compound  symmetry  case  measured  method  remark  result
Pt4Bi3SbSe4  Cm, No. 8  -  -  DFT-r2SCAN  -  E_mix (ref. PtSbSe and PtBiSe, both Pmn21) -3.942 meV per atom
TaBSe  R-3m, No. 166  neutral vacant tantalum site, 24 atoms/cell  -  optB86b-vdW  -  electronic density of states near the Fermi level (within about 0.4 eV) 0.316 states/eV per atom
chalcopyrite CdGeAs2  -  tin on the cadmium site, site fraction 1/8  -  DFT-PBEsol  doubtful  ΔE_sub 0.96 eV
potassium iridium selenide KIrSe2  R-3m, No. 166  -  -  DFT-PBEsol  -  hole eff. mass (directional harmonic avg.) 0.796 m_e; isotropic shear modulus μ (Hill approximation) 34.15 GPa; Young's modulus (Voigt–Reuss–Hill average) 86.40 GPa; stiffness matrix element C11 150.7 GPa; stiffness matrix element C12 44.77 GPa
strontium bismuth sulfide SrBi2S4  R-3m, No. 166  antimony on the bismuth site, site fraction 1/8  -  r2SCAN+D3(BJ)  -  cell length a 4.081 Å; cell length c 38.36 Å; doped-site bond distance d_avg, averaged over the 6 nearest neighbours 2.852 Å; volume change per atom -0.447 %
SrCu  P63/mmc  Zn substituting for Cu (site 2 of 2), 1 in 16  -  DFT-r2SCAN  -  cell length a 4.286 Å; cell length c 15.79 Å; doped-site bond distance d_avg, averaged over the 3 nearest neighbours 2.491 Å; volume change per atom 0.639 %
magnesium cadmium tin oxide MgCdSn4O6  Cm, No. 8  -  -  r2SCAN+D3(BJ)  -  cell length a 9.854 Å; b-axis length 5.417 Å; cell length c 8.270 Å
strontium aluminum germanide Sr3Al2Ge4  C2/m, No. 12  mercury on the aluminum site, site fraction 1/6  -  WC  doubtful: it includes the strain energy of another functional's geometry  ΔE_sub -0.21 eV
Mo2STe3  -  sheet  -  DFT (LDA)  doubtful  electron affinity (EA) 4.46 eV
pyrite-type PbO2  Pa-3  (001) surface, 10.8 Å film  -  DFT (LDA)  -  IP 7.85 eV
KLi2F3  I4/mmm  neutral Li vacancy, 54-atom cell  -  r2SCAN+D3(BJ)  -  M_tot per cell 1 μ_B; largest single-site spin moment (m_max) 0.128 μ_B
intermetallic Y6PdCu5  Cmmm, No. 65  (010) slab, 21.8 Å thick  -  r2SCAN+SOC  -  WF 3.23 eV
HgGa4Sb4Te  R3m, No. 160  -  -  SevenNet-l3i5 (machine-learned potential)  -  E_form -0.14 eV/atom
Pb2HgO2Cl2  C2/m, No. 12  sheet, 2 monolayers  -  r2SCAN+rVV10  -  average nearest-neighbour interatomic distance 2.411 Å; distance between the outermost atomic planes 10.89 Å; mean layer spacing 6.572 Å
MgCdSSe  Pmc2_1, No. 26  bismuth on the sulfur site, site fraction 1/8  -  r2SCANh  -  theoretical energy separation between the highest filled and lowest empty states 1.113 eV; M_tot per cell 1 μ_B; largest single-site spin moment (m_max) 0.342 μ_B
yttrium bismuth sulfide Y5Bi4S  I4/m, No. 87  (110) slab, 13.6 Å thick  -  DFT-r2SCAN  -  theoretical band-gap energy 0.00 eV
Hf4S3Se3Te2  P3m1  neutral Hf vacancy (site 3 of 4), 36-atom cell, from the pure elements  -  TM  doubtful: it includes the strain energy of another functional's geometry  E_f 4.51 eV
K6InTe4Cl  P6_3mc, No. 186  -  a = 11.288, c = 8.013 Å (298 K, diffraction)  DFT-r2SCAN  -  cell length a 11.38 Å; cell length c 8.079 Å
intermetallic Y3Co2Zn  P4/mmm, No. 123  (110) slab, 9.4 Å thick  -  DFT (LDA)  doubtful: it includes the strain energy of another functional's geometry  specific surface energy 1.49 J m-2
intermetallic Ba4Sn2Bi5  P2/m, No. 10  -  -  r2SCAN+rVV10+SOC  doubtful: it includes the strain energy of another functional's geometry  E_form -0.82 eV/atom
intermetallic TiMo3  P2_1/m, No. 11  (010) slab, 4.4 Å thick  -  DFT-PBEsol  -  specific surface energy 2.89 J m-2
intermetallic MgAg3Ga3  -  (10-11) film, film thickness ~13 Å, plane indexed on the ordered lattice, Li replacing the outermost Ag atoms  -  DFT-HSE06  -  WF 3.58 eV
intermetallic V3Mo3Al  P-1, No. 2  (100) slab, 10.2 Å thick  -  DFT-HSE06  -  electronic density of states near the Fermi level (within about 0.2 eV) 0.483 states/eV per atom
intermetallic FeCo3Ni8  P-31m, No. 162  (10-10) slab, 3.7 Å thick  -  GAM  -  WF 4.32 eV
ruthenium iridium silicide RuIr3Si2  Pmc2_1, No. 26  nickel on the silicon site (10-fold site), x_Ni = 6.25%  -  DFT-HSE06  -  electronic density of states near the Fermi level (within about 0.4 eV) 0.350 states/eV per atom
intermetallic AuZn4Ga  P4/mmm, No. 123  -  -  DFT-HSE06  doubtful: it includes the strain energy of another functional's geometry  E_form -0.09 eV/atom
NbS2F2  P-1, No. 2  -  -  rVV10  without LO-TO splitting  highest phonon wavenumber at q = 0 (without LO–TO splitting) 556 cm⁻¹
In7GaSe6S2  P1, No. 1  neutral vacant selenium site (site 3 of 6), 32 atoms/cell  -  HSE06+D3(BJ)  -  theoretical widest gap in the density of states around E_F 0.934 eV; theoretical energy separation between the highest filled and lowest empty states 0.934 eV
Sb4STe5  C2/m  sheet, 2 layers  -  rVV10  -  electron affinity (EA) 4.67 eV
rubidium vanadium bromide RbVBr3  -  (10-10) film, thickness t ≈ 13 Å  -  DFT-HSE06  -  IP 4.45 eV
YLuSc2O6  R3  neutral Sc interstitial, 40-atom cell, from the pure elements  -  DFT-HSE06  doubtful: it includes the strain energy of another functional's geometry  E_f 4.47 eV
Ba3UAgS6  R-3c  Ta substituting for U, 1 in 4  -  PBEsol+SOC  doubtful: the moment doesn't fit the electron count, so bands are partly filled on this k-mesh  M_tot per cell 2.231 μ_B; largest single-site spin moment (m_max) 0.863 μ_B; largest orbital moment magnitude on any atom 1.138 μ_B